First-principles data

W2MoSi6 [Immm] | PET-OMat-S (machine-learned potential) | mean atomic volume: 13.6 Å³ per atom
pyrochlore Y2Ge2O7 [Fd-3m], +2.4% uniaxial strain along [111] | PBE | hole conductivity effective mass (directional harmonic mean): 1.700 m₀ | strain energy E_s: 4.846 meV/atom | σ (uniaxial, tension positive): 5.776 GPa
LaBiScAlO6 [P4_2/m, no. 84] | MACE-MPA-0 (machine-learned potential) | formation energy from the elements: -2.92 eV atom⁻¹
Ru3Ir [Pmm2] | PBE | lattice parameter a: 2.729 Å | b lattice parameter: 4.318 Å | unit-cell edge length c: 4.734 Å | mass per unit volume: 14.74 g/cm^3 | avg. NN distance r_NN: 2.671 Å
SiWO5 [I4mm] | PBEsol | mean atomic volume: 14.8 Å³ per atom
ordered Si0.5Ge0.25Sn0.25 [R3m, no. 160], -3% (10-10) biaxial strain | PET-MAD-S 1.6 (machine-learned potential) | mean atomic volume: 23.2 Å³ per atom
ordered Al1.5In0.5NAs [P3m1, no. 156], P3m1 ordering, 28% unlike pairs | revPBE+D3(BJ) (remark: doubtful: it includes the strain energy of another functional's geometry) | energy relative to the P3m1 ordering with 22% unlike pairs: 48.75 meV/atom
TiAs [Fm-3m, no. 225] | LDA | calculated energy gap: 0.00 eV; vs experimental value: TiAs (P63/mmc): band gap = 0 eV (metallic, no gap)
Ti4FeIr2Cu [R-3m, no. 166] | MACE-MPA-0 (machine-learned potential) | mean atomic volume: 14.6 Å³ per atom
Ga2LuAlO6 [R3] | PBE | mean atomic volume: 10.5 Å³ per atom
Ag [Fm-3m] | GFN1-xTB (tight binding) | Hill shear modulus: 22.04 GPa | isotropic Young's modulus in the Voigt–Reuss–Hill (VRH) scheme: 62.07 GPa | single-crystal elastic constant C11: 131.3 GPa | single-crystal elastic constant C12: 103.7 GPa | single-crystal elastic constant C44: 30.15 GPa; vs experimental value: shear modulus = 28 GPa (approximate), Young's modulus = 83 GPa (polycrystal, annealed, commercial purity), C11 = 124 GPa (fcc, 298 K), C12 = 93.4 GPa (A1, single crystal, 298 K, adiabatic), C44 = 46.1 GPa
SnHfSi2O8 [Cm, no. 8] | HSE06 (remark: doubtful: it includes the strain energy of another functional's geometry) | energy relative to the Pm ordering with 22% unlike pairs: -9.029 meV/atom
HfRuMoN3 [I4mm, no. 107] | MACE-MPA-0 (machine-learned potential) (remark: doubtful: it relaxed to a cell whose proportions differ from the given one's by over 8%) | lowest zone-center optical phonon frequency (negative if imaginary): -212.5 1/cm
ZrI4 [P2/c, no. 13] | PBE+D3(BJ) | calculated energy gap: 1.72 eV
MgZr2As3Cl [P4/mmm] | MACE-MPA-0 (machine-learned potential) | mean atomic volume: 22.3 Å³ per atom
Fe2Co2PtAu3 [P4mm, no. 99] | MACE-MPA-0 (machine-learned potential) | lowest zone-center optical phonon frequency (negative if imaginary): 58.38 1/cm
PtPdCo2 [C2/m, no. 12] | PBEsol | average distance from the Co site to its 12 nearest neighbors: 2.633 Å
PbO, 2D form | PBEsol | electron affinity (EA): 2.08 eV
Al2S3 [R-3c, no. 167], +2% (0001) biaxial strain | PBE | mean atomic volume: 18.0 Å³ per atom
Na3Cl2Br [P-6m2, no. 187], +1.5% (0001) biaxial strain | PBEsol | lattice parameter a: 4.003 Å | unit-cell edge length c: 10.44 Å | mass per unit volume: 2.518 g/cm^3 | avg. NN distance r_NN: 2.869 Å | minimum distance from Cl to its nearest neighbors: 2.844 Å | longest Cl bond length in the first coordination shell: 2.904 Å
MnAlF5 [Cmcm, no. 63], spins antiparallel between neighbouring (001) planes | LDA | calculated energy gap: 2.62 eV
Ba3Cr4O9 [R-3, no. 148] | r2SCAN | magnetic moment per atom: 0.00 μ_B/atom
CdHgPCl [Pmm2, no. 25], +1.2% (010) biaxial strain | PBE (remark: without LO-TO splitting) | highest optical phonon frequency at Γ: 362 1/cm
ordered Ti0.5Zr0.5Ta0.5Nb0.5S4 [P2/m, no. 10] | PBE+D3(BJ) | mass per unit volume: 4.870 g/cm^3 | avg. NN distance r_NN: 2.457 Å | lattice parameter a: 5.910 Å | b lattice parameter: 3.397 Å | unit-cell edge length c: 11.37 Å | lattice angle β of the conventional cell: 90.12 °
W | r2SCAN | single-crystal elastic constant C44: 150.5 GPa | ν_VRH: 0.282 | v_L (polycrystal): 5.239 km/s | S-wave velocity of the polycrystalline material: 2.886 km/s | Debye temperature from elastic constants: 380.3 K; vs experimental value: C44 = 160.83 GPa (cubic, single crystal, 297 K), Poisson's ratio = 0.27 (polycrystal, 298 K, typical value, isotropic), longitudinal speed of sound = 5.18 km/s (ultrasonic), transverse speed of sound = 2.86 km/s (298 K), Debye temperature = 400 K (compiled low-temperature limit)
Gd3Pt2Ga5Ge4 [Immm, no. 71] | PBE+U | mean atomic volume: 19.5 Å³ per atom
Cd5ZnSSe5 [Cm, no. 8], +1.2% uniaxial strain parallel to [010] | r2SCAN | mean atomic volume: 27.3 Å³ per atom
SnGeTiSiO8 [Imm2, no. 44] | PBEsol | hole conductivity effective mass (directional harmonic mean): 1.552 m₀ | Hill shear modulus: 121.4 GPa | isotropic Young's modulus in the Voigt–Reuss–Hill (VRH) scheme: 310.2 GPa | ν_VRH: 0.277 | v_L (polycrystal): 8.457 km/s
Cs2LiAlH6 [Fm-3m, no. 225] | PBEsol | electron band mass: 0.45 m₀
cubic SrTiO3 [Pm-3m, no. 221], (001) biaxial strain, ε_∥ = -4.5%, ε_⊥ = 0 | GW (G0W0 from PBE) | calculated energy gap: 3.38 eV; vs experimental value: unstrained SrTiO3 (Pm-3m): band gap = 3.2 eV (bulk)
Sn4ZnSe5 [I4/mmm], at 1 GPa | LDA | mean atomic volume: 24.0 Å³ per atom
MnSi [F-43m, no. 216] | MACE-MPA-0 (machine-learned potential) | formation energy from the elements: 0.67 eV atom⁻¹; vs experimental value: MnSi (P213): formation enthalpy = -14.48 kcal/mol (298 K)